First-principles data

rhombohedral Li2GeTeO6 (R3, rhombohedral) was studied in DFT (r2SCAN), where its calculated bandgap energy equals 4.10 eV. In the lab, it shows a band gap of 4.65 eV (powder, diffuse reflectance). trigonal Pb2GeTeSe2 (P3m1, trigonal) was studied in hybrid DFT (HSE06), where its calculated bandgap energy equals 0.88 eV. Within hybrid DFT (HSE06), AgCuAl2O4 (P-6m2) is found to have a calculated bandgap energy of 2.34 eV. triclinic Cu2ZnGeTe2S2 (P1, triclinic) was studied in hybrid DFT (HSE06), where its calculated bandgap energy equals 1.14 eV.